Simulation summary

cubic As4GeS8 [F-43m, No. 216], under 1.5 GPa by r²SCAN => average volume per atom 21.9 Å^3/atom
rhombohedral InGaCdO4 [R3m, No. 160], lattice fixed to that of InGaZnO4 by GGA-PBEsol (remark: doubtful) => average electronic part of the relative permittivity 4.718, n_avg (long-wavelength limit, mean over directions) 2.172
tetragonal ScTiCo2 [P4/mmm, No. 123] by GGA-PBEsol => average volume per atom 13.7 Å^3/atom
trigonal Pd2SbTe3 [P-3m1, No. 164] by rev-vdW-DF2 => theoretical E_gap 0.00 eV
orthorhombic CaAg2GeO4 [I222, No. 23] by vdW-DF-cx => theoretical E_gap 0.00 eV
hexagonal NbCuCo [P6_3/mmc, No. 194] by HSE06 => theoretical E_gap 0.00 eV
monoclinic NaCrHfTe4 [Cm, No. 8], ferromagnetic order by PBEsol+U => maximum local spin moment 3.455 μ_B
rhombohedral Pt2Cu2Mn [R-3m, No. 166] by PET-OMat-S (machine-learned potential) (remark: not the ground state) => average volume per atom 14.0 Å^3/atom
trigonal Hg3Zn3S4Se2 [P3m1, No. 156] by PET-OMat-S+D3(BJ) (machine-learned potential) => ΔH_f -0.45 eV atom⁻¹
trigonal Hf4ZrS6Se4 [P3m1, No. 156], under 2 GPa by HSE06+D3 => lattice parameter a 3.638 Å, unit cell dimension c 29.25 Å, density 6.505 g/cc, average nearest-neighbor distance ⟨d_NN⟩ 2.559 Å, minimum distance from Zr to its nearest neighbors 2.533 Å, longest Zr bond length in the first coordination shell 2.662 Å
InAlAs2 [P3m1], -3% biaxial strain in the (11-20) plane, other dimensions held by HSE06 => theoretical lowest direct bandgap 1.744 eV, E_strained − E_unstrained 24.58 meV atom⁻¹, mean biaxial stress (tension positive) -5.415 GPa
orthorhombic Ga4Al3P4As3 [Imm2, No. 44] by GGA-PBEsol => average volume per atom 21.3 Å^3/atom
Sc4LiCu2Zn [R-3m] by r2SCAN+SOC => theoretical E_gap 0.00 eV
Ti3S4Te2 [C2/m] by rVV10 => average volume per atom 23.6 Å^3/atom
orthorhombic C4H6N2S2Sn [Pmmn, No. 59] by r2SCAN+rVV10+SOC => average volume per atom 13.5 Å^3/atom; vs experiment: volume = 13.92 Å³/atom (174 K, diffraction)
orthorhombic SrCu2O3 [Pmmn, No. 59] by LDA => theoretical E_gap 0.00 eV